Computed values

- TaSnTe₄, two-dimensional (2D) nanosheet: LDA work function φ 5.14 eV
- CsCu₂Br₃ (Cmcm), at p = 3 GPa: LDA atomic volume 23.6 Å3/atom; vs expt.: CsCu2Br3 (Cmcm) at ambient pressure: volume 29.52 Å³/atom (diffraction)
- Co₄NiSi₁₀ (C2/m), +0.8% uniaxial deformation along [001]: optB88-vdW density of electronic states g(E) within roughly 0.4 eV on either side of the Fermi level 0.290 states/eV per atom
- In₄NAs₃ (Pmm2), +2% equibiaxial strain in (010): LDA d_max from As to its first coordination shell 2.660 Å, ε_⊥ (normal to the (010) plane) -1.321 %
- MgZnSn₂O₆ (R3): PBEsol formation enthalpy -1.87 eV atom⁻¹
- FeWN₂ (P-6m2): WC density of electronic states g(E) within roughly 0.4 eV on either side of the Fermi level 0.534 states/eV per atom, highest spin magnetic moment among all atomic sites 2.698 Bohr magnetons
- Ta₃Nb₃V₂N₈ (P3m1), -2% uniaxial deformation along [11-20]: r2SCAN cell parameter along the c axis 22.63 Å, D_calc 10.54 g/cm³, ⟨d_NN⟩ 2.165 Å, shortest Nb–neighbor distance in the first coordination shell 2.200 Å, d_max from Nb to its first coordination shell 2.230 Å, mean ε_trans 0.403 %
- CsRbFe₄As₄ (C2/m), AFM, alternating (110) planes: PBEsol density of electronic states g(E) within roughly 0.2 eV on either side of the Fermi level 1.132 states/eV per atom, highest spin magnetic moment among all atomic sites 1.485 Bohr magnetons, energy relative to the ferromagnetically initialized state 34.68 meV per Fe atom
- CuSbS2 (R3m): SevenNet-l3i5 (machine-learned potential) formation enthalpy -0.06 eV atom⁻¹; vs expt.: CuSbS2 (Pnma): formation enthalpy -0.329 eV per atom (at 298 K, by electromotive force measurements)
- PtPdSi₂ (Pmn2₁), -1.5% uniaxial deformation along [010]: PET-MAD-S 1.6 (machine-learned potential) strain energy per atom 1.839 meV per atom, σ_uniaxial (tensile > 0) -2.590 GPa
- CdPbO₂ (P4/nmm): rev-vdW-DF2 atomic volume 17.3 Å3/atom
- gamma-copper(I) chloride: PBE+U atomic volume 21.8 Å3/atom; vs expt.: volume 19.90 Å³/atom (diffraction)